DFT results

Task: estimate the r2SCAN result for Mg2Rh2B (space group Cmmm, no. 65).
Answer: mean atomic volume 14.2 Å³ per atom

Q: What does r2SCAN give for K2HgNp3O12 (space group C2/m, no. 12)?
A: The mean atomic volume is 17.8 Å³ per atom.

Q: What does r²SCAN+rVV10 give for Rb2RuCl5 (space group P4/mmm, no. 123)?
A: The mean atomic volume is 28.9 Å³ per atom.

Q: What does r2SCAN give for NH4CaCl3 (space group Pmc21, no. 26)?
A: The mean atomic volume is 16.5 Å³ per atom.

Q: What does r²SCAN+rVV10 give for RbTl2LaI6 (space group R3, no. 146)?
A: The mean atomic volume is 48.4 Å³ per atom.

Q: What does r2SCAN give for cubic Laves phase TmIr2?
A: The mean atomic volume is 17.4 Å³ per atom.
Experimentally, TmIr2 (Fd-3m) has a volume of 17.42 Å³/atom (diffraction).

Q: What does r2SCAN give for MnCoZn (space group P3m1)?
A: The mean atomic volume is 12.7 Å³ per atom.

Q: What does r²SCAN+U+rVV10 give for KSrCrBr6 (space group P-31c, no. 163)?
A: The mean atomic volume is 33.5 Å³ per atom.

Task: estimate the r2SCAN result for Rb2Pu2O5 (space group P4/mmm, no. 123).
Answer: mean atomic volume 18.7 Å³ per atom

Q: What does r2SCAN give for Sc6In3Ga (space group P21/m, no. 11)?
A: The mean atomic volume is 22.1 Å³ per atom.

Task: estimate the r2SCAN result for DyTiSi (space group P4/nmm).
Answer: mean atomic volume 20.5 Å³ per atom

Q: What does r2SCAN give for CdTi4ON2 (space group P-6m2, no. 187)?
A: The mean atomic volume is 11.9 Å³ per atom.

Task: estimate the r²SCAN+U+rVV10 result for FrCoCl3 (space group P63/mmc, no. 194).
Answer: mean atomic volume 27.3 Å³ per atom

Q: What does r2SCAN give for Ni5Rh4Ir (space group C2/m, no. 12)?
A: The mean atomic volume is 12.4 Å³ per atom.

Q: What does r²SCAN+rVV10 give for CaC8O4F4·4H2O (space group P21/m)?
A: The mean atomic volume is 9.2 Å³ per atom.

Task: estimate the r2SCAN result for La3IrAu (space group P-1, no. 2).
Answer: mean atomic volume 29.5 Å³ per atom

Q: What does r²SCAN+rVV10 give for NaTlSbBr6 (space group P312, no. 149)?
A: The mean atomic volume is 33.7 Å³ per atom.

Q: What does r2SCAN give for Li2SnP6O18 (space group P1, no. 1)?
A: The mean atomic volume is 13.2 Å³ per atom.

Q: What does r2SCAN give for CaCrIrO6 (space group P-31c, no. 163)?
A: The mean atomic volume is 12.3 Å³ per atom.

Task: estimate the r2SCAN result for Ta2MnCo9 (space group P4/mmm, no. 123).
Answer: mean atomic volume 11.9 Å³ per atom

Q: What does r2SCAN give for LiLaPaN3 (space group Cmcm, no. 63)?
A: The mean atomic volume is 14.4 Å³ per atom.

Task: estimate the r²SCAN+rVV10 result for Na3CdIn3Cl8 (space group R-3m, no. 166).
Answer: mean atomic volume 27.2 Å³ per atom

Q: What does r2SCAN give for Ti4CoSb2 (space group I4/mcm, no. 140)?
A: The mean atomic volume is 18.4 Å³ per atom.

Q: What does r2SCAN give for SrPd2Cu3 (space group P6/mmm)?
A: The mean atomic volume is 16.8 Å³ per atom.

Q: What does r2SCAN give for Y2AuAl6Si4 (space group R-3m, no. 166)?
A: The mean atomic volume is 19.6 Å³ per atom.

Task: estimate the r2SCAN result for Y2Co17H3 (space group R-3m, no. 166).
Answer: mean atomic volume 11.0 Å³ per atom

Q: What does r2SCAN give for CaZr4N5 (space group Immm, no. 71)?
A: The mean atomic volume is 12.4 Å³ per atom.

Q: What does r2SCAN give for Ni3VTe4 (space group P-43m, no. 215)?
A: The mean atomic volume is 23.3 Å³ per atom.

Q: What does r²SCAN+rVV10 give for Rb2AgPuCl6 (space group I4/m, no. 87)?
A: The mean atomic volume is 29.6 Å³ per atom.

Q: What does r2SCAN give for Ta4FeAl (space group P4/mcc, no. 124)?
A: The mean atomic volume is 16.6 Å³ per atom.

Task: estimate the r²SCAN+rVV10 result for Rb2SiOSe2 (space group C2/m, no. 12).
Answer: mean atomic volume 29.4 Å³ per atom

Q: What does r2SCAN give for MnFeCuGe2 (space group Pmma, no. 51)?
A: The mean atomic volume is 13.9 Å³ per atom.